DFT results

## NbSeI [F-43m]
optB86b-vdW results
remark: the magnetic order is undecided
net magnetization: 0.17 Bohr magnetons per atom

## SrHgGeSe4 [Ama2]
r2SCAN+rVV10 results
theoretical Eg: 1.43 eV
experiment: optical gap 2.42 eV (at an unstated temperature)

## Hg5As2I4 [P21]
r2SCAN+rVV10 results
CBM effective mass: 0.12 mₑ

## Ge3Si [P3m1]
r2SCAN+rVV10 results
volume: 21.8 Å^3/atom

## Ca2CoRhH6 [Fm-3m]
r2SCAN meta-GGA results
mass density: 4.51 g/cm3
cohesive energy per atom: 3.38 eV per atom
total DOS at the Fermi energy: 0.202 per eV per atom

## K4Na4Ni3Ga4 [P-3m1]
r2SCAN+rVV10 results
planar-surface αs: 30 %
−Re(ε)/Im(ε) at a wavelength of 555 nm: 1.28
optical reflectivity at a wavelength of 555 nm: 61 %
daylight transmittance at a film thickness of 10 nm: 70 %
reflectance difference between polarizations at 555 nm: 12 points
plasma frequency anisotropy ωp,mid/ωp,max along the principal axes: 1

## Cs3AuTe2 [R-3c]
r2SCAN+rVV10 results
net magnetization: 0.00 Bohr magnetons per atom

## Rb3GeF7 [P4/mbm]
r2SCAN meta-GGA results
formation energy per atom: -2.98 eV per atom